Computed values

Compound, Space group, Case, Method, Calculated largest energy gap near the Fermi level [eV], Calculated HOMO-LUMO energy gap ΔEHL [eV], lab value
NaNCO, "R3m, rhombohedral", -, r2SCANh, 5.766, 5.766, -
YPtSb, F-43m, "neutral Sb-on-Y antisite, 24-atom cell", HSE06@PBE, 0.494, 0.494, undoped YPtSb (F-43m): band gap 0.16 eV (high-temperature resistivity)
TiVP₄O₁₄, "P1, triclinic", "neutral Oᵢ center, 40-site supercell", PBE, 1.577, 0.119, -
ScGaO3, C2/m, "N substituting for O (next to 1 Ga and 2 Sc), 5.56% N", PBEsol, 2.153, 0.711, -
β-NaS, P63/mmc, "P substituting for S, 1 in 16", LDA, 0.436, 0.000, -
H₂CdO₂, -, 2D sheet, LDA, 2.106, 2.106, -
Y₂ScGaN₄, "R3m, rhombohedral", "Sn_Ga center, 1 in every 4 substituted", PBEsol, 0.429, 0.000, -
Mg2ZnSTe2, P3m1, "neutral Te vacancy (next to 4 Mg), 24-atom cell", PBEsol, 0.355, 0.355, -